Calculated properties

DFT-r2SCAN predicts that tetragonal SrPbTi2O6 (space group I-42m) has a computed smallest direct gap of 2.323 eV.
MACE-MPA-0 (machine-learned potential) predicts that orthorhombic zirconium orthogermanate (space group Cmmm) (remark: without LO-TO splitting) has a highest zone-center phonon frequency of 742 cm-1. Experiment gives ZrGeO4 (I41/a) a highest zone-centre phonon of 802 cm⁻¹ (powder, Raman spectroscopy).
GFN1-xTB (tight binding) gives hexagonal TiMoS4 (space group P-6m2) (uniaxial strain ∥ [1-100]: -1.5%) (remark: doubtful: it relaxed to a cell whose proportions differ from the given one's by over 8%) a computed smallest direct gap of 0.431 eV.
DFT-PBEsol predicts that trigonal NaLi2H3 (space group P-3m1) (uniaxial strain ∥ [11-20]: +2%) has a static dielectric constant of 13.1.
optB88-vdW gives TaW2MoN4 (space group P-3m1) (-2.4% biaxial strain in the (0001) plane, other dimensions held) a density of states within about 0.2 eV of the Fermi level of 0.401 states/eV per atom.
SCAN gives Pd3Cd3Sb2 (space group Pm) a density of states at the Fermi level of 0.369 states/eV per atom.
DFT-PBE predicts that tetragonal KMnBi (space group P4/nmm) has a volume of 31.1 Å³/atom.
GFN1-xTB (tight binding) predicts that monoclinic In7BP6As2 (space group Pm) has a volume of 24.8 Å³/atom.
DFT-PBEsol predicts that tetragonal Ni2AuSn (space group P42/mmc) (remark: doubtful: it includes the strain energy of another functional's geometry) has an energy relative to the Fm-3m order of 67.29 meV/atom.
PET-OMat-S (machine-learned potential) predicts that alpha-trigermanium tetranitride ((0001) biaxial strain, ε = +2%) has an energy relative to the unstrained cell of 10.51 meV/atom and a mean in-plane stress, positive in tension of 6.492 GPa.
PET-OMat-S+D3(BJ) (machine-learned potential) gives PbZrO2Br2 (space group P4mm) a volume of 20.3 Å³/atom.
DFT-PBEsol gives orthorhombic RhCo11 (space group Pmm2) a longest distance from Co to its first shell of neighbours of 2.524 Å.